First-principles data

With LDA, we obtain for CuRh₂Pt in #119 a computed VBM–CBM gap of 0.00 eV. Calculations on WCu₂Ni in #139 with HISS yield an average DOS within approximately ±0.2 eV of the Fermi level of 0.414 states/eV per atom and an average Fermi velocity of 3.877 10⁵ m/s. With r²SCAN, we obtain for InGaSTe2 in Cc (-1.5% biaxial strain in the (001) plane) a computed smallest direct gap of 1.707 eV. With HSE06, we obtain for Cr₆N in #162 (cell parameters taken from Cr₆O) a computed VBM–CBM gap of 0.00 eV. With PET-OMAD-S (machine-learned potential), we obtain for ordered AlP₀.₅Sb₀.₅ in #156 (biaxially strained by +2% in the (0001) plane) a lowest zone-center optical phonon frequency (negative if imaginary) of 67.85 cm-1. With WC, we obtain for ordered MgTe₀.₇₅Se₀.₂₅ in #186 (remark: doubtful: it includes the strain energy of another functional's geometry) an E_form of -0.93 eV/atom. With SCAN+rVV10, we obtain for SrAg₅ in #191 (biaxially strained by -3% in the (11-20) plane) a cell volume per atom of 20.6 A^3/atom. Experimentally, unstrained SrAg5 (P6/mmm) has a volume of 21.29 Å³/atom (diffraction). Calculations on L12 PtPd₃ (biaxially strained by -3% in the (001) plane) with LDA yield an average DOS within approximately ±0.2 eV of the Fermi level of 1.855 states/eV per atom and a ⟨σ∥⟩ (tension positive) of -8.204 GPa. Calculations on MgCoGa in #107 (cell parameters taken from MgRuGa) with HSE06 (remark: doubtful; without LO-TO splitting) yield a highest phonon wavenumber at q = 0 (without LO–TO splitting) of 301 cm-1. With rev-vdW-DF2, we obtain for FeCu₅Pt₂ in #139 (remark: not the ground state; doubtful: it includes the strain energy of another functional's geometry) a formation energy referenced to the Pm-3m phases of Fe₃Pt and Cu₃Pt of 36.65 meV/atom. With PET-OMat-S+D3(BJ) (machine-learned potential), we obtain for In₂GaAlSb₄ in #115 (remark: without LO-TO splitting) a highest phonon wavenumber at q = 0 (without LO–TO splitting) of 312 cm-1. Calculations on RuCoAl in #63 with MACE-MPA-0 (machine-learned potential) (remark: without LO-TO splitting) yield a highest phonon wavenumber at q = 0 (without LO–TO splitting) of 360 cm-1. Calculations on CrB-type VB in #63 (-0.8% [010] uniaxial strain) with r²SCAN yield a longest center-to-vertex distance in the V coordination polyhedron of 2.299 Å and a mean lateral strain ε_lat of 0.115 %. Calculations on MgCdSn2As4 in I-4 with SevenNet-l3i5 (machine-learned potential) yield a cell volume per atom of 29.1 A^3/atom. With PET-OMAD-S (machine-learned potential), we obtain for ordered Mg₀.₇₅Cd₀.₂₅O in #156 an elastic stiffness constant C44 of 33.29 GPa, a Poisson's ratio (Hill) of 0.350, a longitudinal sound speed in the polycrystalline material of 6.357 km/s, a speed of sound (shear waves, polycrystal) of 3.051 km/s and a Debye temperature from elastic constants of 434.9 K. With PBEsol, we obtain for Mg3BeSeTe3 in Pmm2 (remark: doubtful) a reciprocal of the direction-averaged inverse hole effective mass of 0.506 m_0.